Computed values

[HSE06 hybrid DFT] Li2O (Fm-3m), Fe substituting for Li, 1 in 32 (remark: doubtful): calculated maximum gap around the Fermi energy = 2.551 eV [observed: undoped Li2O (Fm-3m): band gap = 8.0 eV]
[HSE06 hybrid DFT] MgHgSe2 (I-42d): calculated lowest direct bandgap = 1.640 eV
[r2SCAN meta-GGA] TiIrZnGa (F-43m), (110) slab, 6.5 Å thick layer: calculated E_gap = 0.0 eV
[r2SCAN+rVV10] Ba2OsInO6 (Fm-3m), strontium substitutional on barium, site fraction 1/8 (remark: not the ground state): M_tot per cell = 12 Bohr magnetons, largest atomic spin magnetic moment = 1.588 Bohr magnetons